Simulation summary

compound  symmetry  system  functional  volume [Å³/atom]  experimental value
silver barium selenide Ag2Ba2Se3  #166  -  GGA-PBE  29.5  -
Sc-Hf-Cu compound ScHfCu  #107  -  GGA-PBE  19.2  -
chromium vanadium oxide CrVO4  #109  -  r2SCAN+U+rVV10  9.7  CrVO4 (Cmcm): volume = 11.38 Å³/atom (diffraction)
Gd-Pa-Pt compound GdPaPt2  #38  -  r²SCAN  22.4  -
thallium vanadium fluoride TlV2F7  #2  -  r2SCAN+rVV10  13.9  -
Li5NiOF5  #123  -  r²SCAN  8.3  -
Sb2O3  #5  without spin polarization  r2SCAN+rVV10  21.4  Sb2O3 (Fd-3m): volume = 17.34 Å³/atom (diffraction)
Ti-Co-Be compound TiCoBe2  #216  -  r²SCAN  10.7  -